Computed values

| formula | symmetry | experimental value | functional | remark | theoretical band gap [eV] |
|---|---|---|---|---|---|
| SnMgN₂ | I4₁/amd | SnMgN2 (alloy, Fm-3m): band gap = 2.3 eV | DFT-HSE06 | - | 3.0 |
| Tm₄AsS₃ | Pm3̄m | - | r2SCAN+rVV10 | 4f levels left out | 0.0 |
| langasite-type NbGa₃Ba₃Si₂O₁₄ | - | - | DFT-HSE06 | - | 5.2 |
| α-KNO₃ | - | - | DFT-HSE06 | - | 5.0 |
| GeSiS₄ | I4̄ | - | DFT-HSE06 | - | 3.6 |
| Zn₃Rb₂S₄ | Ibam | - | DD-r2SCANH with spin-orbit coupling | - | 4.8 |
| CdMgO₂ | R3̄m | - | DFT-HSE06 | - | 3.0 |
| Bi₈Ga₁₅RuP₈ | P1 | - | HSEsol | - | 0.0 |
| BN | Fmm2 | BN (hexagonal, P63/mmc): band gap = 5.9 eV (direct) | HSE06+D3 | - | 4.8 |
| Ni₂GeO₄ | Fd3̄m | - | r2SCAN+U | - | 2.8 |
| VCu₃Te₃Se | R3m | - | DFT-HSE06 | - | 1.1 |
| BaCa2O3 | P-3m1 | - | an optimally tuned hybrid with spin-orbit coupling | - | 4.8 |
| Ru₁₆AlCa₇O₄₈ | Cm | - | DFT-HSE06 | - | 0.7 |
| TaTiN₃ | Pnma | - | DFT-HSE06 | - | 0.0 |
| SiTe₂ | Fdd2 | - | DFT-HSE06 | - | 1.8 |
| PdBaO₃ | Pm3̄m | - | DFT-r2SCAN | - | 0.0 |